Computed values

Q: What does HSE06 hybrid DFT give for BaSiP2O8 (space group No. 12)?
A: The computed VBM–CBM gap is 7.48 eV.

Q: What does r2SCAN meta-GGA give for Mo3CaP (space group No. 166)?
A: The formation energy from the elements is -0.43 eV per atom.

Q: What does r2SCAN meta-GGA give for Be4SiN4 (space group No. 25)?
A: The compression modulus is 234 GPa.

Task: estimate the r2SCAN meta-GGA result for chalcopyrite MgSiAs2.
Answer: compression modulus 66 GPa

Task: estimate the r2SCAN meta-GGA result for SnLa3 (space group No. 82) (non-spin-polarized).
Answer: ρ 6.30 g cm⁻³, cohesive energy of the solid 4.27 eV per atom and DOS at the Fermi level 1.306 per eV per atom

Q: What does r2SCAN meta-GGA give for SnBi2CaO8 (space group No. 3)?
A: The compression modulus is 130 GPa.

Task: estimate the r2SCAN+rVV10 result for ReScAs3 (space group No. 11) (non-spin-polarized).
Answer: ρ 8.44 g cm⁻³, cohesive energy of the solid 4.82 eV per atom and DOS at the Fermi level 0.361 per eV per atom

Q: What does r2SCAN+U+rVV10 give for MnRhO5Se (space group No. 33)?
A: The net spin moment is 0.00 Bohr magnetons per atom.

Task: estimate the r2SCAN meta-GGA result for Zn2MgSe3 (space group No. 9).
Answer: atomic volume 23.9 Å3/atom

Task: estimate the r2SCAN+rVV10 result for TiO2 (space group No. 164).
Answer: formation energy from the elements -3.20 eV per atom
Measurements on TiO2 (rutile, P42/mnm) find a formation enthalpy of -944.75 kJ/mol (298.15 K, oxygen combustion calorimetry).

Q: What does DFT (PBEsol) give for PtTaAs (space group No. 62)?
A: The ρ is 15.11 g cm⁻³, the formation energy with respect to competing phases is 371 meV/atom and the DOS at the Fermi level is 0.35 per eV per atom.

Q: What does r2SCAN+U give for Er8Mn7O24 (space group P-1) (remark: 4f moments left out)?
A: The energy gain of the FM state over the most stable alternative spin configuration is 10 meV per magnetic atom.

Task: estimate the r2SCAN meta-GGA result for Zn (space group No. 139).
Answer: formation energy from the elements 0.03 eV per atom

Task: estimate the r2SCAN meta-GGA result for the (0 2 1) surface of ordered Ge0.5Si0.5O2 (space group No. 13).
Answer: specific surface energy 1.31 J/m^2

Q: What does r2SCAN+rVV10 give for MoTl2Se4 (space group No. 5)?
A: The formation energy from the elements is -0.49 eV per atom.

Task: estimate the r2SCAN meta-GGA result for the (1 0 2) surface of W7Ti (space group No. 123).
Answer: specific surface energy 3.67 J/m^2

Q: What does r2SCAN+rVV10 give for Pb5SnO8 (space group P2/m)?
A: The atomic volume is 17.6 Å3/atom.

Q: What does r2SCAN meta-GGA give for Be8MgP6 (space group No. 11)?
A: The shear modulus μ is 67 GPa and the Young modulus is 161 GPa.

Q: What does r2SCAN+U give for CrAgO4 (space group No. 85)?
A: The maximum local magnetic moment is 0.35 μ_B, the magnetisation μ_0M is 0.00 T and the energy gain of the FM state over the most stable alternative spin configuration is -28 meV per magnetic atom.

Q: What does r2SCAN+rVV10 give for In4As2Se3 (space group No. 4)?
A: The formation energy from the elements is -0.52 eV per atom.

Q: What does HSE06+D3 give for Zr3Sb2S8 (space group No. 166)?
A: The ρ is 4.33 g cm⁻³.

Q: What does HSEsol give for InSn2I5 (space group I4/mcm)?
A: The computed smallest valence-to-conduction band separation at the same k-point is 1.90 eV, the ρ is 5.79 g cm⁻³ and the formation energy with respect to competing phases is 12 meV/atom.

Task: estimate the r2SCAN meta-GGA result for TaZr2Co2N5 (space group No. 12).
Answer: ρ 8.16 g cm⁻³, formation energy with respect to competing phases 121 meV/atom and cohesive energy of the solid 6.34 eV per atom

Task: estimate the DFT (PBEsol) result for Pd9NiNb2 (space group No. 139).
Answer: formation energy from the elements -0.32 eV per atom

Task: estimate the r2SCAN meta-GGA result for ZnFeBaP2 (space group No. 129).
Answer: shear modulus μ 40 GPa and Young modulus 99 GPa

Task: estimate the r2SCAN meta-GGA result for MoZnO4 (space group No. 82).
Answer: atomic volume 24.5 Å3/atom
In the lab, MoZnO4 (P-1) shows a volume of 14.27 Å³/atom (diffraction).

Task: estimate the r2SCANh result for KGeH3 (space group No. 62).
Answer: net spin moment 0.00 Bohr magnetons per atom

Q: What does r2SCAN meta-GGA give for MoBa3Se5 (space group No. 189)?
A: The net spin moment is 0.00 Bohr magnetons per atom.

Task: estimate the HSE06 hybrid DFT result for Ge (space group No. 122).
Answer: computed VBM–CBM gap 0.00 eV

Q: What does r2SCAN meta-GGA give for RuCu2O5 (space group No. 74)?
A: The ρ is 5.06 g cm⁻³, the formation energy with respect to competing phases is 100 meV/atom, the cohesive energy of the solid is 4.29 eV per atom and the DOS at the Fermi level is 0.21 per eV per atom.

Q: What does r2SCAN meta-GGA give for the (1 0 1) surface of BaSb2Te4 (space group No. 62)?
A: The specific surface energy is 0.22 J/m^2.

Task: estimate the r2SCAN+rVV10 result for BiMnRhSe4 (space group C2/m).
Answer: maximum local magnetic moment 4.20 μ_B, magnetisation μ_0M 0.00 T and energy gain of the FM state over the most stable alternative spin configuration -43 meV per magnetic atom